Computed values

According to PBE+D2, C [Fd-3m] (-0.8% uniaxial strain along [001]) has a volume of 6 Å³/atom. In experiments on unstrained C (Fd-3m), the volume is 5.67 Å³/atom (293 K, diffraction).
According to DFT (PBE), Cd<sub>4</sub>TeS<sub>3</sub> [P-43m, #215] has a volume of 29 Å³/atom.
At the SevenNet-l3i5 (machine-learned potential) level, delafossite CuLaO<sub>2</sub> [R-3m, #166] shows a volume of 18 Å³/atom. In the lab, it shows a volume of 18.10 Å³/atom (diffraction).
At the Stillinger-Weber (force field) level, zinc blende cadmium(II) telluride ((001) biaxial strain, ε = -1%) shows a volume of 34 Å³/atom. When unstrained CdTe (F-43m) is measured, the volume is 34.01 Å³/atom (diffraction).
At the DFT-LDA level, InPd [Pm-3m, #221] shows a volume of 17 Å³/atom.
According to r2SCAN meta-GGA, L21 AlRu<sub>2</sub>Nb has a volume of 15 Å³/atom. Experiment gives it a volume of 14.43 Å³/atom (diffraction).
According to DFT (PBEsol), tantalum monophosphide (TaP) [I4<sub>1</sub>md, #109] has a volume of 15 Å³/atom.
At the DFT (PBEsol) level, NiB [Cmcm] shows a volume of 8 Å³/atom. Experiment gives it a volume of 8.02 Å³/atom (diffraction).
At the DFT (PBEsol) level, kotulskite (palladium monotelluride) [P6<sub>3</sub>/mmc, #194] shows a volume of 21 Å³/atom. Experiment gives PdTe (P63/mmc) a volume of 21.17 Å³/atom (diffraction).
According to PBEsol+D3(BJ), antifluorite dipotassium monosulfide (at 6 GPa) has a volume of 26 Å³/atom. In the lab, K2S (Fm-3m) at ambient pressure shows a volume of 33.65 Å³/atom (diffraction).
According to PBEsol+D3(BJ), zinc-blende BP [F-43m] (-0.5% uniaxial strain along [110]) has a volume of 11 Å³/atom. In the lab, unstrained BP (F-43m) shows a volume of 11.68 Å³/atom (diffraction).
According to r2SCAN meta-GGA, Ta3Ru2Al [P4/mmm] has a volume of 16 Å³/atom.
According to DFT (PBEsol), fluorite-type lanthanum dihydride ((001) biaxial strain, ε = +1%) has a volume of 15 Å³/atom. As measured, unstrained LaH2 (Fm-3m) has a volume of 15.09 Å³/atom (diffraction).
According to r2SCAN meta-GGA, Mo3Cu [Pm-3m] has a volume of 15 Å³/atom.
According to DFT (PBEsol), hexagonal lanthanum oxysulphide (at 16 GPa) has a volume of 17 Å³/atom. When La2O2S (P-3m1) at ambient pressure is measured, the volume is 19.70 Å³/atom (diffraction).
At the r2SCAN meta-GGA level, W [Im-3m] (+1% biaxial strain in the (111) plane) shows a volume of 16 Å³/atom. In experiments on unstrained W (Im-3m), the volume is 15.85 Å³/atom (298 K, diffraction).